First-principles data

hcp In (P63/mmc) by r²SCAN → density of states within about 0.2 eV of the Fermi level 0.445 states/eV per atom, mean Fermi velocity 14.40 10⁵ m/s
In2PN (P3m1) by AM05 → volume 20.6 Å³/atom
ZrN (P63/mmc) by PBE → density of states within about 0.2 eV of the Fermi level 0.365 states/eV per atom
Ca2ZrTiO6 (P4/mmm) by PBE → calculated smallest direct gap 1.915 eV
LiFePO4 (R-3), (0001) plane strained biaxially by +3% by PBE (remark: not the ground state) → volume 12.3 Å³/atom; vs experimental value: unstrained LiFePO4 (Pnma): volume 10.41 Å³/atom (293 K, diffraction)
ordered Cd0.5Hg0.5O (P4/mmm), (001) plane strained biaxially by -1.5% by PET-OMat-S (machine-learned potential) → energy relative to the unstrained cell 2.103 meV/atom, mean in-plane stress, positive in tension -1.653 GPa
NbCoAl (Amm2) by r²SCAN → density of states within about 0.4 eV of the Fermi level 0.864 states/eV per atom
NaYbSe2 (R-3m) by HSEsol (remark: 4f levels left out) → calculated band gap 2.73 eV; vs experimental value: band gap 1.9 eV (optical absorption)
Ca3SeTe2 (P-6m2) by PBEsol → volume 29.4 Å³/atom
LaGdO3 (P3m1), +2% (0001) biaxial strain, out-of-plane dimension fixed by PBE → mean distance to the nearest neighbour 2.379 Å, shortest distance from La to its first shell of neighbours 2.396 Å, longest distance from La to its first shell of neighbours 2.659 Å
MnCoPdNi (Pmm2), (010) plane strained biaxially by +1% by WC → net magnetic moment 1.54 μB/atom
Ga3AsSb2 (Imm2) by PBE → volume 27.8 Å³/atom